Computed values

When a neutral Rb-on-Cs antisite in CsRbK2Cl4 (space group P2/m) (32-atom cell) is calculated with HSE06, the theoretical largest energy gap near the Fermi level is 6.227 eV and the theoretical energy gap between occupied and unoccupied states is 6.227 eV. When Cu replacing Ge (Cu_Ge) in germanium disulfide (space group #137) (1 in 8) is calculated with PBEsol+D3(BJ), the theoretical largest energy gap near the Fermi level is 0.845 eV and the theoretical energy gap between occupied and unoccupied states is 0.000 eV. In the lab, undoped GeS2 (phase not stated) shows a band gap of 3.4 eV. When Ag replacing Hg (Ag_Hg) in stannite SnHgCu2S4 (1 in 4) is calculated with HSE06, the theoretical largest energy gap near the Fermi level is 0.818 eV and the theoretical energy gap between occupied and unoccupied states is 0.000 eV. In experiments on undoped SnHgCu2S4 (I-42m), the band gap is 0.9 eV (powder, diffuse reflectance). We ran LDA on Al5Ga3P4As4 (space group #1) and found that its theoretical largest energy gap near the Fermi level is 1.263 eV and its theoretical energy gap between occupied and unoccupied states is 1.263 eV. We ran r2SCAN on LiPbBr3 (space group P21/m) and found that its theoretical largest energy gap near the Fermi level is 3.429 eV and its theoretical energy gap between occupied and unoccupied states is 3.429 eV. We ran HSE12 on Cl substituting for O in GdVO4 (space group I41/a) (1 in 16) (remark: doubtful) and found that its theoretical largest energy gap near the Fermi level is 3.437 eV. When Se replacing Te (Se_Te) in tin telluride (space group #62) (25% Se) is calculated with HSE06, the theoretical largest energy gap near the Fermi level is 0.785 eV and the theoretical energy gap between occupied and unoccupied states is 0.785 eV. As measured, undoped SnTe (Fm-3m) has a band gap of 0.2 eV. When a neutral S monovacancy (V_S) (site 2 of 2) in Mg3S2Se (space group #9) (48-atom cell) is calculated with PBEsol, the theoretical largest energy gap near the Fermi level is 2.132 eV and the theoretical energy gap between occupied and unoccupied states is 2.132 eV. When Be replacing Mg (Be_Mg) in PdMgF6 (space group #148) (1 in 4) is calculated with r2SCAN, the theoretical largest energy gap near the Fermi level is 2.263 eV and the theoretical energy gap between occupied and unoccupied states is 2.263 eV. When Al2InAs3 (space group #1) is calculated with HSE06, the theoretical largest energy gap near the Fermi level is 1.781 eV and the theoretical energy gap between occupied and unoccupied states is 1.781 eV. We ran N12 on Ge replacing Al (Ge_Al) in β-silver aluminate (1 in 8) and found that its theoretical largest energy gap near the Fermi level is 0.969 eV and its theoretical energy gap between occupied and unoccupied states is 0.000 eV. In the lab, undoped AgAlO2 (Pna21) shows a band gap of 2.95 eV (powder). We ran HISS on Mo2WSe2Te4 (space group #187) and found that its theoretical largest energy gap near the Fermi level is 0.801 eV and its theoretical energy gap between occupied and unoccupied states is 0.801 eV. When a neutral Br vacancy (next to 1 Sc) in KNa2ScBr6 (space group R3) (40-atom cell) is calculated with LDA, the theoretical largest energy gap near the Fermi level is 3.400 eV and the theoretical energy gap between occupied and unoccupied states is 0.000 eV. We ran HSE06 on a neutral H interstitial in BaLa2RuO6 (space group R-3) (40-atom cell) and found that its theoretical largest energy gap near the Fermi level is 1.578 eV, its theoretical energy gap between occupied and unoccupied states is 1.578 eV, its total magnetization of the cell is 7 μ_B and its maximum local spin moment is 1.384 μ_B. When N substituting for C (next to 4 Si) in TiSi4C5 (space group Imm2) (1 in 25) is calculated with r²SCAN+SOC, the theoretical largest energy gap near the Fermi level is 1.517 eV and the theoretical energy gap between occupied and unoccupied states is 0.000 eV. We ran r²SCAN+D3(BJ) on Sn replacing As (Sn_As) (site 2 of 3) in Ga7P3As3Sb (space group #44) (1 in 6) and found that its theoretical largest energy gap near the Fermi level is 0.581 eV and its theoretical energy gap between occupied and unoccupied states is 0.000 eV. We ran PBEsol on Sb substituting for Sn in Cs2SnCl3Br (space group I4mm) (1 in 5) and found that its theoretical largest energy gap near the Fermi level is 1.087 eV and its theoretical energy gap between occupied and unoccupied states is 0.000 eV. We ran r2SCAN on Ga replacing C (Ga_C) in Sr2CN2ClBr (space group #8) (12.5% Ga) and found that its theoretical largest energy gap near the Fermi level is 3.505 eV and its theoretical energy gap between occupied and unoccupied states is 0.684 eV. We ran r2SCAN on a neutral Cl monovacancy (V_Cl) in a sheet of HgTeCl (36-atom cell) and found that its theoretical largest energy gap near the Fermi level is 1.185 eV and its theoretical energy gap between occupied and unoccupied states is 0.000 eV. We ran DD-PBE0 on a neutral Se monovacancy (V_Se) (site 1 of 2) in Cd8S3Se3Te2 (space group #6) (32-atom cell) and found that its theoretical largest energy gap near the Fermi level is 1.903 eV and its theoretical energy gap between occupied and unoccupied states is 1.903 eV. When a neutral Pb vacancy (next to 2 S, 1 Se and 3 Te) in Pb4SSeTe2 (space group P2/m) (32-atom cell) is calculated with HSE06, the theoretical largest energy gap near the Fermi level is 1.047 eV and the theoretical energy gap between occupied and unoccupied states is 0.000 eV. We ran PBEsol on Cu replacing vanadium (Cu_V) in α-zinc orthovanadate (1 in 4) and found that its theoretical largest energy gap near the Fermi level is 1.772 eV and its theoretical energy gap between occupied and unoccupied states is 0.000 eV. Measurements on undoped Zn3V2O8 (Cmce) find a band gap of 2.96 eV (powder, UV-vis absorption edge with integrating sphere). When a neutral Ag-on-Na antisite (Ag_Na) (site 2 of 2) in AgNa2SbBr6 (space group #146) (40-atom cell) is calculated with DD-RSH-CAM, the theoretical largest energy gap near the Fermi level is 3.706 eV and the theoretical energy gap between occupied and unoccupied states is 3.706 eV. When a neutral Ba interstitial in Ba2TiSnO6 (space group Amm2) (30-atom cell) is calculated with r2SCAN, the theoretical largest energy gap near the Fermi level is 0.750 eV and the theoretical energy gap between occupied and unoccupied states is 0.538 eV.